First-principles data

formula	space group	system	method	remark	result	expt.
Ge5Si2C	P3m1	-3% uniaxial strain parallel to [11-20]	GFN1-xTB (tight binding)	-	density of states within about 0.2 eV of the Fermi level 0.133 states/eV per atom; energy relative to the unstrained cell -6.447 meV/atom; uniaxial stress, positive in tension 0.638 GPa	-
beta-tin Ge	I4_1/amd	-	PBE	-	volume 19.7 Å³ per atom	Ge (Fd-3m): volume 22.64 Å³/atom (298 K, diffraction)
CsCl-type TlI	Pm-3m	-	PET-OMAD-S (machine-learned potential)	doubtful: it includes the strain energy of another functional's geometry	energy relative to the Cmcm structure 14.99 meV/atom	-
Cd5STe4	R3m	-	LAK	-	hole mass (harmonic mean over directions) 0.251 m_e	-
Li2Zn2AlSb	R3m	-	vdW-DF	-	theoretical band gap 0.00 eV	-
FeTaO4	I4_1md	-	r2SCAN	-	net moment 0.00 μB per atom	-
ScLuO3	P3m1	-	PBEsol	-	theoretical band gap 3.58 eV	-
B20 MnSi	-	+1.6% uniaxial strain parallel to [111]	r2SCAN	doubtful: the run may have ended in a false, metastable or unconverged electronic or spin state	density of states within about 0.2 eV of the Fermi level 0.472 states/eV per atom; spin polarisation near the Fermi level 3.65 %; largest spin moment on one atom 2.163 μB	unstrained MnSi (B20, P213): ordered moment 0.4 μB (for Mn, approximate, helical ordered state)
Mg2PI	R3m	-	PET-OMat-S+D3(BJ) (machine-learned potential)	-	volume 28.9 Å³ per atom	-
Hf2SnSiO8	I-4m2	under biaxial strain of -4.5% in the (110) plane	r2SCAN	-	strain normal to the (110) plane 5.485 %	-
KInSe2	I-42d	-	PBE	-	volume 34.2 Å³ per atom	KInSe2 (C2/c): volume 31.17 Å³/atom (diffraction)
RbAu5	P6/mmm	-	PBE	-	volume 22.7 Å³ per atom	volume 21.29 Å³/atom (diffraction)
PbBi	R-3m	-	WC	doubtful: it includes the strain energy of another functional's geometry	energy of formation 0.05 eV per atom	-
TaCo6Ge6	P6/mmm	ε = +2% along [1-100], all other strain components zero	PBE	-	theoretical band gap 0.00 eV	-
InS	P6_3/mmc	-	PBE+D3(BJ)	-	elastic constant C13 14.14 GPa; elastic constant C33 40.72 GPa; elastic constant C44 10.31 GPa; Poisson's ratio (Hill average) 0.273	-
Ca2ZrTiO6	I4/m	-	PBE	-	energy of formation -3.18 eV per atom	-
In4Al2B2Sb3As5	Pm	-	PBEsol	-	energy of formation 0.06 eV per atom	-
TiMn2	P63/mmc	+2.4% biaxial strain in the (0001) plane	r2SCAN	-	net moment 1.62 μB per atom	-
WS2	-	nanosheet, both in-plane lattice constants changed by +1.5%	HSE06	-	electron affinity 3.85 eV	-
NbPBr	P-6m2	-	LDA	doubtful	density of states within about 0.2 eV of the Fermi level 0.421 states/eV per atom	-
PtNi3GeSi3	Pm	-	LDA	doubtful: it includes the strain energy of another functional's geometry	energy of formation -0.54 eV per atom	-
Al5N3P2	R-3m	-	PET-OMat-S (machine-learned potential)	-	energy of formation -0.60 eV per atom	-
Li6NiPb2	P-62m	-	MACE-MPA-0 (machine-learned potential)	without LO-TO splitting	top optical phonon 327 cm⁻¹	-
BaY2MnO5	I4/mcm	-	PBE+U	-	energy of formation -3.25 eV per atom	-
Cd3Ti	Fm-3m	at 8 gigapascals	optB88-vdW	doubtful	density of states within about 0.2 eV of the Fermi level 0.707 states/eV per atom	-
Mo2S2SeTe	P3m1	ε = +2% along [0001], all other strain components zero	PBE0@PBE	-	theoretical smallest direct gap 1.763 eV	-
Mn2PCl	P3m1	-	PBE	not the ground state; doubtful: it includes the strain energy of another functional's geometry	energy of formation -0.07 eV per atom	-
GeSiO4	Cmmm	-	PBE	-	energy of formation -2.00 eV per atom	-
Hf4ZrN5	R-3m	at 10 gigapascals	PBEsol	-	change in volume -3.205 %	-
FeNiO2	P2/m	-	PBE	-	net moment 0.00 μB per atom	-
InGaAl2P4	Pm	-	GW (G0W0 from PBEsol)	-	theoretical band gap 2.02 eV	-
CoPt2NiGe4	Pm	-	PET-OMat-S (machine-learned potential)	without LO-TO splitting	top optical phonon 270 cm⁻¹	-